First-principles data

Within r2SCAN, Co₂Pd₃ZnAl₃ in I4mm, tetragonal is found to have a volume per atom of 13 Å^3/atom.

Ba₄MnTi₃(BO₃)₈ in R3̄c, rhombohedral was studied in r²SCAN+rVV10 (remark: the magnetic order is undecided), where its maximum magnetic moment on an individual atom equals 2.50 Bohr magnetons, its saturation magnetization equals 0.07 T and its energy by which FM order is favored over the best competing order equals 0.0 meV per magnetic atom.

YNi2Au3 in F-43m was studied in r2SCAN, where its theoretical electronic band gap equals 0.0 eV.

TlScTe₂ in R3̄m, rhombohedral was studied in r2SCAN, where its net magnetic moment μ equals 0.0 μ_B/atom.

Ge₂TeS₆ in C222₁, orthorhombic was studied in r²SCAN+rVV10, where its net magnetic moment μ equals 0.0 μ_B/atom.

Pr₂Cd₆O₈(O₂) in C2/m, monoclinic was studied in r2SCAN, where its theoretical density equals 6.71 g/cm³ and its formation energy with respect to competing phases equals 57 meV/atom.

lithium hypomanganate (Li₃MnO₄) in Pnma, orthorhombic was studied in r²SCAN+U, where its bulk modulus K equals 68 GPa.

LaSc₃Si₃ in Pnma, orthorhombic was studied in r2SCAN, where its theoretical electronic band gap equals 0.0 eV.

wurtzite lithium bromide in P6₃mc, hexagonal was studied in r²SCAN+rVV10, for one domain at 0 K, where its unsigned longitudinal piezoelectric modulus d in the c direction equals 18.5 pC/N.

Within r²SCAN+rVV10, Pt₂In₂Te₅ in P2/m, monoclinic is found to have a theoretical density of 7.19 g/cm³, a formation energy with respect to competing phases of 110 meV/atom, an atomisation energy per atom of 3.68 eV atom⁻¹ and a density of states at the Fermi energy of 0.14 per eV per atom.

Within r2SCAN, BaYGaTe₄ in Pnma, orthorhombic is found to have a ΔEf of -1.3 eV atom⁻¹.

sanmartinite (zinc tungsten oxide) was studied in r²SCANh, where its volume per atom equals 11 Å^3/atom. Experiment gives it a volume of 11.07 Å³/atom (293 K, diffraction).

Within r²SCAN+rVV10, PtSc₂S₄ in Cmmm, orthorhombic is found to have a ΔEf of -1.6 eV atom⁻¹.

Within r2SCAN, Mn₂BiAs in Pnma, orthorhombic is found to have a volume per atom of 21 Å^3/atom.

NiCrO2 in P21/m was studied in r²SCAN+U, where its bulk modulus K equals 172 GPa.

LiNiN in Pmc2₁, orthorhombic was studied in r2SCAN, where its volume per atom equals 13 Å^3/atom.

AuIrO₂ in R3̄m, rhombohedral was studied in r2SCAN, where its modulus of elasticity in shear equals 48 GPa and its Young's modulus E equals 132 GPa.

NaTcO(AsO₄) in C2/c, monoclinic was studied in HSE06, where its theoretical electronic band gap equals 2.6 eV.

SiPN3 in Cc was studied in HSE06, where its theoretical electronic band gap equals 5.8 eV.

NiMo₂O₇ in Pa3̄, cubic was studied in r²SCAN+U+rVV10, where its ΔEf equals -1.7 eV atom⁻¹.

Within r2SCAN, the (111) NaBa₂IrO₆ surface in Fm3̄m, cubic is found to have an electron work function of 3.3 eV.

CuScO in P4/nmm, tetragonal was studied in r2SCAN, where its volume per atom equals 14 Å^3/atom.

Within r²SCAN+U, Ti₂VO₆ in P2₁/c, monoclinic (remark: the magnetic order is undecided) is found to have a net magnetic moment μ of 0.1 μ_B/atom.

Within r²SCAN+rVV10, the (102) surface of NiPo in P4/nmm (no spin) is found to have an electron work function of 4.4 eV.